DFT results

Q: What does MACE-MPA-0+D3(BJ) (machine-learned potential) give for WMoS2Se2 [Pm, no. 6]?
A: The enthalpy of formation is -0.81 eV atom⁻¹.

Task: estimate the SCAN result for PdPtTe2 [Pmmm, no. 47] ([001] axis strained uniaxially by -1.5%).
Answer: near-Fermi-level density of states (DOS, window half-width ≈ 0.2 eV) 0.145 states/eV per atom

Task: estimate the PW91 result for BaCoPtAs2 [I-4m2] (remark: not the ground state).
Answer: near-Fermi-level density of states (DOS, window half-width ≈ 0.2 eV) 0.681 states/eV per atom, electron spin polarization in an energy window around EF 9.07 % and largest local spin magnetic moment μ_spin 1.106 Bohr magnetons

Task: estimate the GGA-PBEsol result for HfMoN2 [P-6m2, no. 187] (+2% biaxial strain parallel to (0001)).
Answer: softest optical mode frequency at q = 0 (negative if unstable) 58.03 cm-1

Q: What does TPSS give for Sr2BiNbO6 [I4/m, no. 87]?
A: The direction-averaged hole mass mh (harmonic mean) is 0.433 m0.

Q: What does GGA-PBEsol give for LuAl3O6 [R3, no. 146]?
A: The low-frequency dielectric constant is 12.8.

Task: estimate the WC result for TiHfCN [P4/mmm, no. 123] (+0.75% biaxial strain parallel to (001)).
Answer: cell volume per atom 11.0 A^3/atom

Q: What does MACE-MPA-0 (machine-learned potential) give for BaCaZr2O6 [Pmm2, no. 25]?
A: The enthalpy of formation is -3.32 eV atom⁻¹.

Task: estimate the GGA-PBE result for KCuIn [F-43m] (on the lattice of KPtIn).
Answer: near-Fermi-level density of states (DOS, window half-width ≈ 0.2 eV) 0.555 states/eV per atom and average band velocity magnitude at EF 6.339 10⁵ m/s

Task: estimate the PW91 result for SiGe [I-4m2].
Answer: theoretical energy band gap 0.50 eV
In experiments on Si0.5Ge0.5 (alloy, amorphous), the optical gap is 1.45 eV (film, hydrogenated a-Si,Ge:H, about 50 at.% Ge, glow discharge, Tauc plot).

Q: What does GGA-PBE give for Pt5ZnAs [P4/mmm, no. 123]?
A: The theoretical energy band gap is 0.00 eV.

Q: What does GGA-PBEsol give for brookite TiO2 [Pbca, no. 61] (+0.8% biaxial strain parallel to (010))?
A: The cell volume per atom is 10.7 A^3/atom.
As measured, unstrained TiO2 (Pbca) has a volume of 10.72 Å³/atom (diffraction).

Q: What does CHGNet 0.3.0 (machine-learned potential) give for La2NiTiO6 [P4/mmm]?
A: The compression modulus is 164 GPa.

Task: estimate the rSCAN result for tetragonal K2SnCl6 (remark: doubtful: it includes the strain energy of another functional's geometry).
Answer: enthalpy of formation -1.70 eV atom⁻¹
In experiments on K2SnCl6 (Fm-3m), the formation enthalpy is -1477 kJ/mol, or -1.7009 eV/atom (298 K).

Task: estimate the LDA result for rhombohedral perovskite LaAlO3 (+1% biaxial strain parallel to (11-20)).
Answer: low-frequency dielectric constant 26.3
In experiments on unstrained LaAlO3 (rhombohedral, R-3c), the static permittivity is 23.7 (polycrystal, orientational average, capacitance).

Task: estimate the GGA-PBE result for hcp Cu.
Answer: cell volume per atom 12.0 A^3/atom
As measured, Cu (Fm-3m) has a volume of 11.81 Å³/atom (diffraction).